DFT results

formula & symmetry & system & method & volume [Å³/atom] & lab value \\
\hline
Ag1 Al8 Ir2 Ni2 Rh3 & Amm2 & - & MACE-MPA-0 (machine-learned potential) & 13.5 & - \\
Lu1 O4 Ta1 & Cmc2$_1$ & +1% strain applied along the [001] axis & PET-MAD-S 1.6+D3(BJ) (machine-learned potential) & 12.8 & unstrained Lu1 O4 Ta1 (P2/c): volume = 11.92 Å³/atom (diffraction) \\